{"formula": "cubic AsB", "xc": "r²SCAN+D4", "remark": "without LO-TO splitting", "highest phonon wavenumber at q = 0 (without LO–TO splitting) [cm-1]": 704, "experiment": "highest zone-centre phonon 697.7 cm⁻¹ (zinc blende, single crystal, Raman spectroscopy)"}
{"formula": "AlCaOP", "sg": "P63mc, hexagonal", "xc": "PET-MAD-S 1.6+D3(BJ) (machine-learned potential)", "remark": "without LO-TO splitting", "highest phonon wavenumber at q = 0 (without LO–TO splitting) [cm-1]": 812}
{"formula": "Hg3S2Te4Zn3", "sg": "P3m1, trigonal", "xc": "DFT (PBEsol)", "remark": "without LO-TO splitting", "highest phonon wavenumber at q = 0 (without LO–TO splitting) [cm-1]": 304}
{"formula": "RhS2Te", "sg": "C2/m, monoclinic", "case": "biaxial ε∥ = +2.4%, (001) plane", "xc": "DFT (PBEsol)", "remark": "without LO-TO splitting", "highest phonon wavenumber at q = 0 (without LO–TO splitting) [cm-1]": 354}
{"formula": "CdI6Sr2", "sg": "C2/m, monoclinic", "xc": "r²SCAN+rVV10", "remark": "without LO-TO splitting", "highest phonon wavenumber at q = 0 (without LO–TO splitting) [cm-1]": 153}
{"formula": "ε-Cu3Sn", "sg": "Pmmn", "case": "+3% shear strain between [010] and [100]", "xc": "r2SCAN meta-GGA", "remark": "without LO-TO splitting", "highest phonon wavenumber at q = 0 (without LO–TO splitting) [cm-1]": 221}
{"formula": "S8TaV2W", "sg": "Pmm2, orthorhombic", "case": "biaxial ε∥ = +0.8%, (010) plane", "xc": "rVV10", "remark": "without LO-TO splitting", "highest phonon wavenumber at q = 0 (without LO–TO splitting) [cm-1]": 387}
{"formula": "Al3Cu2", "sg": "I4/mmm, tetragonal", "case": "pressurized to 4 GPa", "xc": "MACE-MPA-0 (machine-learned potential)", "remark": "without LO-TO splitting", "highest phonon wavenumber at q = 0 (without LO–TO splitting) [cm-1]": 292}
{"formula": "inverse perovskite InNTi3", "case": "biaxial ε∥ = -1%, (001) plane", "xc": "r2SCAN meta-GGA", "remark": "without LO-TO splitting", "highest phonon wavenumber at q = 0 (without LO–TO splitting) [cm-1]": 592}
{"formula": "IO6RhSr", "sg": "P312, trigonal", "xc": "MACE-MPA-0+D3(BJ) (machine-learned potential)", "remark": "without LO-TO splitting", "highest phonon wavenumber at q = 0 (without LO–TO splitting) [cm-1]": 606}
{"formula": "Hf2Ge2SeS", "sg": "P4mm", "xc": "DFT-LDA", "remark": "without LO-TO splitting", "highest phonon wavenumber at q = 0 (without LO–TO splitting) [cm-1]": 270}
{"formula": "scheelite-type BaMoO4", "sg": "I41/a", "xc": "DFT (PBEsol)", "remark": "without LO-TO splitting", "highest phonon wavenumber at q = 0 (without LO–TO splitting) [cm-1]": 892, "experiment": "highest zone-centre phonon 892 cm⁻¹ (spontaneous Raman)"}
{"formula": "ZnGa2SnAs4", "sg": "I-42m", "xc": "r2SCAN meta-GGA", "remark": "without LO-TO splitting", "highest phonon wavenumber at q = 0 (without LO–TO splitting) [cm-1]": 252}
{"formula": "YPdCd4", "sg": "F-43m", "xc": "DFT (PBEsol)", "remark": "without LO-TO splitting", "highest phonon wavenumber at q = 0 (without LO–TO splitting) [cm-1]": 247}
{"formula": "CdCu2S2Se2Sn", "sg": "C2, monoclinic", "xc": "DFT (PBEsol)", "remark": "without LO-TO splitting", "highest phonon wavenumber at q = 0 (without LO–TO splitting) [cm-1]": 319}
{"formula": "ordered MnS0.8Se0.2", "sg": "Cm, monoclinic", "case": "fixed Cd5S4Se cell", "xc": "r2SCAN meta-GGA", "remark": "without LO-TO splitting", "highest phonon wavenumber at q = 0 (without LO–TO splitting) [cm-1]": 262}
{"formula": "CdI6Pb2", "sg": "P-31m, trigonal", "case": "pressurized to 6 GPa", "xc": "CHGNet 0.3.0+D3(BJ) (machine-learned potential)", "remark": "doubtful: it relaxed to a cell whose proportions differ from the given one's by over 8%; without LO-TO splitting", "highest phonon wavenumber at q = 0 (without LO–TO splitting) [cm-1]": 135}
{"formula": "alpha-O7V2Zn2", "case": "[010], [100] shear strain component = +0.75%", "xc": "r2SCAN meta-GGA", "remark": "without LO-TO splitting", "highest phonon wavenumber at q = 0 (without LO–TO splitting) [cm-1]": 979}
{"formula": "ordered Zn0.75Cd0.25S0.25Se0.5Te0.25", "sg": "P1, triclinic", "case": "[001] axis strained by +1.6%, remaining dimensions unchanged", "xc": "DFT (PBEsol)", "remark": "without LO-TO splitting", "highest phonon wavenumber at q = 0 (without LO–TO splitting) [cm-1]": 283}
{"formula": "RuB2", "sg": "Pmmn", "case": "-1% biaxial strain in the (100) plane", "xc": "HISS", "remark": "without LO-TO splitting", "highest phonon wavenumber at q = 0 (without LO–TO splitting) [cm-1]": 881}
{"formula": "Se6Sn2Zr", "sg": "C2/m, monoclinic", "xc": "rVV10", "remark": "without LO-TO splitting", "highest phonon wavenumber at q = 0 (without LO–TO splitting) [cm-1]": 227}
{"formula": "LiNa2Sb", "sg": "F-43m, cubic", "xc": "MACE-MPA-0+D3(BJ) (machine-learned potential)", "remark": "without LO-TO splitting", "highest phonon wavenumber at q = 0 (without LO–TO splitting) [cm-1]": 272}
{"formula": "ClF2K3", "sg": "P-3m1, trigonal", "xc": "PET-MAD-S 1.6 (machine-learned potential)", "remark": "without LO-TO splitting", "highest phonon wavenumber at q = 0 (without LO–TO splitting) [cm-1]": 254}
{"formula": "ordered Bi2Te1.5S1.5", "sg": "Pmn21, orthorhombic", "xc": "r²SCAN+D3(BJ)", "remark": "without LO-TO splitting", "highest phonon wavenumber at q = 0 (without LO–TO splitting) [cm-1]": 280}
{"formula": "ordered LiGaSe1.5Te0.5", "sg": "C2, monoclinic", "case": "biaxial ε∥ = +2%, (010) plane", "xc": "DFT (PBEsol)", "remark": "without LO-TO splitting", "highest phonon wavenumber at q = 0 (without LO–TO splitting) [cm-1]": 334}
{"formula": "ordered Ba1.5Sr0.5N2Cl", "sg": "P1, triclinic", "xc": "PET-OMat-S (machine-learned potential)", "remark": "without LO-TO splitting", "highest phonon wavenumber at q = 0 (without LO–TO splitting) [cm-1]": 1271}
{"formula": "PtSe8Ta2W", "sg": "P3m1, trigonal", "xc": "rVV10", "remark": "without LO-TO splitting", "highest phonon wavenumber at q = 0 (without LO–TO splitting) [cm-1]": 271}
{"formula": "CuF6Sn", "sg": "P-1, triclinic", "case": "-3% [010] uniaxial strain", "xc": "DFT (PBEsol)", "remark": "without LO-TO splitting", "highest phonon wavenumber at q = 0 (without LO–TO splitting) [cm-1]": 580}
{"formula": "As2BaMg2O8", "sg": "R-3, rhombohedral", "case": "pressurized to 1.5 GPa", "xc": "r2SCAN meta-GGA", "remark": "without LO-TO splitting", "highest phonon wavenumber at q = 0 (without LO–TO splitting) [cm-1]": 915}
{"formula": "CuGa6La", "sg": "P4/mmm, tetragonal", "xc": "DFT (PBEsol)", "remark": "without LO-TO splitting", "highest phonon wavenumber at q = 0 (without LO–TO splitting) [cm-1]": 266}
{"formula": "CoMnSnTi", "sg": "F-43m, cubic", "case": "+3% (001) biaxial strain, out-of-plane dimension fixed", "xc": "HISS", "remark": "without LO-TO splitting", "highest phonon wavenumber at q = 0 (without LO–TO splitting) [cm-1]": 287}
{"formula": "FInSe", "sg": "P63mc, hexagonal", "xc": "r2SCAN meta-GGA", "remark": "without LO-TO splitting", "highest phonon wavenumber at q = 0 (without LO–TO splitting) [cm-1]": 275}